DFT results

| Crystal | Symmetry | Method | Remark | Result | lab value |
|---|---|---|---|---|---|
| YAlN2 | P-4m2 | PET-MAD-S 1.6 (machine-learned potential) | without LO-TO splitting | ω_max(Γ) 614 cm^-1 | - |
| tetragonal Ba₂ZrSnO₆ | P4/mmm | r²SCAN | - | volume 14.5 Å³/atom | - |
| B1 PbS | - | GGA-PBE | - | shear modulus (VRH average) 30.40 GPa; Young's modulus (Voigt–Reuss–Hill average) 76.61 GPa; C11 126.2 GPa; C12 16.72 GPa; C44 20.06 GPa; Poisson's ratio νH in the Hill approximation 0.260 | shear modulus = 31.9 GPa (295 K, Voigt-Reuss-Hill average of measured elastic constants), Young's modulus = 70.2 GPa (rock salt, ultrasonic sound velocity), C11 = 127 GPa (galena, single crystal, 298 K), C12 = 29.8 GPa (300 K), C44 = 23 GPa (300 K), Poisson's ratio = 0.27 (cubic, polycrystal, 293 K) |
| monoclinic TiHf₂NbC₄ | C2/m | r²SCAN+rVV10 | - | N(E) within ~0.2 eV of EF 0.210 states/eV per atom | - |